First-principles data

Ba3CdTa2O9 (barium cadmium tantalate) in P-3m1; GAM; mean atomic volume: 15.2 Å3/atom
Ge2BiSbTe5 in Cm; r²SCAN0; mean atomic volume: 32.6 Å3/atom
BeMg4SSe4 in R3m; HSE; mean atomic volume: 23.7 Å3/atom
Rb2LuGaCl6 in R-3; optB88-vdW; mean atomic volume: 30.9 Å3/atom
ε-FeSi-type nickel monosilicide, -2.4% uniaxial deformation along [001]; HSE; mean atomic volume: 11.1 Å3/atom [measured: unstrained NiSi (Pnma): volume = 12.09 Å³/atom (diffraction)]
In5N4P in R3m, at 5 GPa; GFN1-xTB (tight binding); mean atomic volume: 17.9 Å3/atom
LiAgAl2Te4 in I-42m; PET-OMat-S (machine-learned potential); mean atomic volume: 30.8 Å3/atom
NbRhSi in F-43m; DFT-LDA; mean atomic volume: 16.3 Å3/atom [measured: NbRhSi (Pnma): volume = 14.48 Å³/atom (diffraction)]